Calculated properties

| Compound | Symmetry | System | Theory | Remark | Result | measured |
|---|---|---|---|---|---|---|
| Sn$_{9}$Pb | C2 | at 4 GPa | PET-OMat-S (machine-learned potential) | - | volume 27 Å³ per atom | - |
| AlLaLu$_{2}$O$_{6}$ | I4/m | - | MACE-MPA-0 (machine-learned potential) | - | volume 13 Å³ per atom | - |
| CoRe$_{6}$Mo | P$\bar{6}$m2 | - | MACE-MPA-0 (machine-learned potential) | - | volume 15 Å³ per atom | - |
| AlCdZr$_{4}$C$_{2}$ | P$\bar{6}$m2 | - | MACE-MPA-0 (machine-learned potential) | - | elastic constant C$_{44}$ 52.34 GPa | - |
| SnS | - | 2D sheet | RPBE | - | ionization energy 4.4 eV | - |
| Pb$_{3}$TlCs$_{2}$I$_{9}$ | P$\bar{3}$m1 | - | DFT-PBE | - | wavenumber of the lowest-lying optical phonon at the Brillouin zone centre (negative if imaginary) -32.66 cm⁻¹ | - |
| GeSc2Te4 | - | sheet | DFT-PBEsol | - | workfunction 4.9 eV | - |
| RuNiPtSi₆ | #44 | - | DFT (r2SCAN) | doubtful: it includes the strain energy of another functional's geometry | formation enthalpy -0.4 eV per atom | - |
| TaTiGe$_{4}$ | F222 | - | DFT (r2SCAN) | - | computed band gap E$_{g}$ 0.0 eV | - |
| MgGeO3 | R32 | at 8 GPa | rigid-ion Morse (force field) | - | volume 9 Å³ per atom | MgGeO3 (C2/c) at ambient pressure: volume 10.88 Å³/atom (293 K, diffraction) |
| ordered NaTa$_{0.5}$Nb$_{0.5}$O$_{3}$ | R$\bar{3}$ | -1% uniaxial strain along [0001] | DFT-PBE | - | cell length a 5.563 Å; cell parameter along the c axis 13.58 Å; D$_{calc}$ 5.690 g/cm^3; mean nearest-neighbour distance 2.083 Å; minimum distance from Ta to its nearest neighbors 1.994 Å; maximum distance from Ta to its first-shell neighbors 1.994 Å | - |
| ordered BaAl$_{2}$As$_{0.5}$P$_{1.5}$ | P2$_{1}$ | -1% uniaxial strain along [100] | hybrid DFT (HSE06) | doubtful: it includes the strain energy of another functional's geometry | total energy per atom referenced to zero strain -0.273 meV atom⁻¹ | - |
| ordered Hf$_{0.5}$Ti$_{0.5}$I$_{4}$ | C2 | - | DFT-PBE | - | hole eff. mass (directional harmonic avg.) 0.633 m_0 | - |
| byströmite (MgSb$_{2}$O$_{6}$) | - | +3% biaxial strain in the (001) plane | DFT-PBE | - | total energy per atom referenced to zero strain 17.07 meV atom⁻¹; half-trace of the in-plane stress tensor (compression negative) 7.694 GPa | - |
| In$_{3}$N$_{2}$Sb | I$\bar{4}$m2 | - | WC | - | volume 21 Å³ per atom | - |
| L10 ZnPt | P4/mmm | -3.6% biaxial strain in the (001) plane, other dimensions held | DFT-PBE | - | density of electronic states g(E) within roughly 0.2 eV on either side of the Fermi level 0.223 states/eV per atom; average electron speed at the Fermi level 11.70 10⁵ m/s; total energy per atom referenced to zero strain 51.42 meV atom⁻¹; half-trace of the in-plane stress tensor (compression negative) -17.20 GPa | - |